DFT results

Calculations on γ-MoC (space group P$\bar{6}$m2) with DFT-PBEsol yield a volume of 10.2 Å3/atom.
In experiments on Cs2AgSbCl6 (Fm-3m) at ambient pressure, the volume is 30.32 Å³/atom (213 K, diffraction). With DFT-r2SCAN, we obtain for Cs$_{2}$AgSbCl$_{6}$ double perovskite (space group Fm$\bar{3}$m) (at a pressure of 6 GPa) a volume of 26.6 Å3/atom.
Measurements on CsH (Fm-3m) find a volume of 32.40 Å³/atom (diffraction). Calculations on rock salt CsH with PET-OMAD-S (machine-learned potential) yield a volume of 30.6 Å3/atom.
Measurements on In (I4/mmm) find a volume of 25.49 Å³/atom (diffraction). Calculations on face-centered tetragonal In with PET-MAD-S 1.6 (machine-learned potential) yield a volume of 26.0 Å3/atom.
With DFT (LDA), we obtain for hexagonal RhAl (space group P6$_{3}$/mmc) a volume of 13.5 Å3/atom.
Measurements on Tc (P63/mmc) find a volume of 14.30 Å³/atom (diffraction). Calculations on face-centered cubic Tc with PET-OMAD-S (machine-learned potential) yield a volume of 14.1 Å3/atom.
In the lab, PtHg2 (P4/mmm) shows a volume of 21.33 Å³/atom (diffraction). Calculations on tetragonal PtHg$_{2}$ (space group P4/mmm) with DFT (LDA) yield a volume of 21.2 Å3/atom.
In experiments on unstrained Pt (Fm-3m), the volume is 15.08 Å³/atom (diffraction). Calculations on cubic Pt (space group Fm$\bar{3}$m) ([110] axis strained uniaxially by +3%) with GFN1-xTB (tight binding) yield a volume of 17.3 Å3/atom.
When Li2AuGa (F-43m) is measured, the volume is 14.81 Å³/atom (diffraction). Calculations on cubic Li$_{2}$AuGa (space group F$\bar{4}$3m) with DFT-PBEsol yield a volume of 14.4 Å3/atom.
As measured, CdS (P63mc) at ambient pressure has a volume of 25.12 Å³/atom (diffraction). Calculations on wurtzite CdS (at a pressure of 6 GPa) with DFT-PBEsol yield a volume of 22.9 Å3/atom.
Calculations on rhombohedral TiSiC$_{2}$ (space group R3m) (ε$_{biax}$ = -0.75% in the (0001) plane) with DFT-r2SCAN yield a volume of 11.6 Å3/atom.
When CaZn2Sb2 (P-3m1) is measured, the volume is 25.50 Å³/atom (diffraction). Calculations on trigonal CaZn$_{2}$Sb$_{2}$ (space group P$\bar{3}$m1) with DFT-PBEsol yield a volume of 24.7 Å3/atom.
When CdTe (F-43m) is measured, the volume is 34.01 Å³/atom (diffraction). With PET-OMat-S (machine-learned potential), we obtain for wurtzite CdTe (space group P6$_{3}$mc) a volume of 36.4 Å3/atom.
With PET-OMAD-S (machine-learned potential), we obtain for rhombohedral ordered CdS$_{0.5}$Te$_{0.5}$ (space group R$\bar{3}$m) a volume of 23.2 Å3/atom.
Measurements on LaPt2 (Fd-3m) find a volume of 19.58 Å³/atom (diffraction). Calculations on cubic Laves phase LaPt$_{2}$ with SevenNet-0 (machine-learned potential) yield a volume of 20.3 Å3/atom.
With DFT-PBEsol, we obtain for GeSiC2 (space group P-4m2) (+1% uniaxial strain along [001]) a volume of 11.1 Å3/atom.